Calculated properties

TlSr2MnO5 (space group P4/mmm) by r²SCAN+U → cell volume per atom 13.8 Å³ per atom
Li5Co3O8 (space group P2/m) by r²SCAN+U → magnetization M 0.00 μB per atom
KCdAu3(CN)6 (space group P312, #149) by r2SCAN → ρ_calc 4.46 g/cm3, energy relative to the most stable decomposition products 248 meV per atom, cohesive energy E_c 4.98 eV per atom
NiTi2N3 (space group C2/m, #12) by r2SCAN → calculated band gap E_g 0.17 eV
Mn9Se8Br2 (space group P2, #3) by r²SCAN+rVV10 → E_f -0.90 eV per atom
MoSiO4 (space group C2/m, #12) by r2SCAN → maximum local magnetic moment 1.06 μB, saturation magnetisation μ_0M_s 0.00 T
Be4Cl3F5 (space group P1, #1) by HSE06 → calculated band gap E_g 7.93 eV
TiNbCl6 (space group Fdd2) by PBE → magnetization M 0.38 μB per atom
ThFe2B2 (space group I4/mmm, #139) by PBE → magnetization M 0.00 μB per atom
RhAl2 (space group Fm-3m) by r2SCAN → ρ_calc 5.26 g/cm3, cohesive energy E_c 4.93 eV per atom, D(E_F) 0.47 per eV per atom
KMnS2 (space group I-42d) by r2SCAN → magnetization M 0.00 μB per atom
Na2W2O7 (disodium ditungstate) (space group I4/mmm, #139) by r2SCAN → E_f -2.18 eV per atom; vs observed: Na2W2O7 (Cmce): formation enthalpy = -2485 kJ/mol
IrBi2 (space group P21/c) by PBE → ρ_calc 13.15 g/cm3, energy relative to the most stable decomposition products 9 meV per atom, cohesive energy E_c 4.14 eV per atom, D(E_F) 0.13 per eV per atom
CaRh2O4 (space group Pnma) by r2SCAN → bulk elastic modulus 203 GPa
La2YPt2 (space group P4/mbm, #127) by PBE → ρ_calc 9.53 g/cm3, cohesive energy E_c 5.72 eV per atom, D(E_F) 1.07 per eV per atom
RbGa3S5 (space group P21) by r2SCAN (remark: the crystal is unstable) → negative of the reaction energy for O2 uptake 4.25 eV per molecule
Li2VCl4 (space group Imma) by r²SCAN+U → ρ_calc 2.44 g/cm3, energy relative to the most stable decomposition products 1 meV per atom
Ca3Ru6Ga2Ge4 (space group I4/mmm, #139) by r2SCAN → calculated band gap E_g 0.00 eV
Th3Ni3Sb4 (space group I-43d) by PBE → magnetization M 0.00 μB per atom
H5BNCl (space group Cmc21, #36) by r²SCAN+rVV10 → cell volume per atom 9.7 Å³ per atom; vs observed: volume = 10.29 Å³/atom (150 K, diffraction)
K5BiO5 (space group C2/m, #12) by HSE06 → calculated band gap E_g 2.23 eV
Fe(OH)3 (iron trihydroxide) (space group Pm, #6) by r²SCAN+rVV10 → maximum local magnetic moment 3.92 μB, saturation magnetisation μ_0M_s 0.00 T, FM stabilisation energy against the most favourable competing order -128 meV per magnetic atom
Rb2MoBr6 (space group I4/mmm, #139) by r²SCAN+rVV10 → cell volume per atom 31.6 Å³ per atom
RbMnO2 (space group Pmmn) by r²SCAN+U+rVV10 → magnetization M 0.00 μB per atom
KNi2AlO6 (space group P-31m, #162) by r²SCAN+rVV10 → E_f -1.77 eV per atom
Mn4AsCl5 (space group Imma, #74) by r²SCAN+U+rVV10 → ρ_calc 2.37 g/cm3, energy relative to the most stable decomposition products 97 meV per atom
KCuHfSe3 (space group P21/m, #11) by r²SCAN+rVV10 → E_f -1.29 eV per atom
SrCaSb (space group P4/nmm, #129) by r²SCAN+rVV10 (remark: the magnetic order is undecided) → magnetization M 0.33 μB per atom
ZrH3(BH4) (space group P63mc, #186) by r²SCAN+D4 → ρ_calc 2.77 g/cm3
TlPb2ScS4 (space group Cmmm, #65) by r²SCAN+rVV10 → G 33 GPa, Young's modulus E 84 GPa
CuInP2Se6 (space group P31c) by r2SCAN → ρ_calc 4.69 g/cm3, energy relative to the most stable decomposition products -3 meV per atom, cohesive energy E_c 3.13 eV per atom
GdSi2 (gadolinium disilicide) (space group P6/mmm, #191) by PBE → E_f -0.59 eV per atom